Computed values

We ran PBEsol on monoclinic O2Si [Cc] (+4.5% shear strain between [010] and [001]) and found that its theoretical smallest direct gap is 5.591 eV. Experimentally, unstrained O2Si (P42/mnm) has an optical gap of 8.75 eV (single crystal, 290 K, optical absorption threshold). When tetragonal GaSi [I-4m2] is calculated with r2SCAN, the volumetric mass density is 4.830 g/cc, the mean distance to the closest neighbouring atom is 2.582 Å, the a is 4.983 Å, the c is 2.708 Å and the Ga-site bond length averaged over the 6 nearest neighbours is 2.624 Å. We ran LDA on trigonal Ge4SiSn7 [P3m1] and found that its electronic density of states near the Fermi level (within about 0.4 eV) is 0.114 states/eV per atom. We ran PBEsol on tetragonal AlGaPd2Sr [I-4m2] (remark: without LO-TO splitting) and found that its highest-frequency Γ mode without LO–TO splitting is 260 cm^-1. We ran PET-OMAD-S+D3(BJ) (machine-learned potential) on triclinic C10H12N2O8S2 [P-1] (at 0.5 GPa) (remark: without LO-TO splitting) and found that its highest-frequency Γ mode without LO–TO splitting is 3162 cm^-1. We ran PBEsol on tetragonal SiZr2 [I4/mcm] (+1.5% uniaxial strain along [001], other dimensions held) and found that its electronic density of states near the Fermi level (within about 0.2 eV) is 0.585 states/eV per atom, its energy difference ΔE with respect to the unstrained lattice is 3.337 meV atom⁻¹ and its stress along the uniaxial loading direction (positive for tension) is 3.534 GPa. When Li2SiTeO6 [R3] is calculated with PBEsol (remark: without LO-TO splitting), the highest-frequency Γ mode without LO–TO splitting is 713 cm^-1. When tetragonal FeNaP [P4/nmm] (at 4.5 GPa) is calculated with r²SCAN-L, the electronic density of states near the Fermi level (within about 0.2 eV) is 0.419 states/eV per atom. When tetragonal Co2CrNi9 [P4/mmm] is calculated with LDA, the bulk modulus is 256 GPa. We ran PBEsol on rhombohedral CdPSSc [R3m] and found that its formation energy from the elements is -0.81 eV per atom. When AgBiS2 [R3m] is calculated with optPBE-vdW, the formation energy from the elements is -0.24 eV per atom. Experimentally, AgBiS2 (phase not stated) has a formation enthalpy of -118.6 kJ/mol (298 K, EMF). We ran HSE06 on MgZnLa2In2 [Cmcm] and found that its electronic density of states near the Fermi level (within about 0.4 eV) is 0.746 states/eV per atom.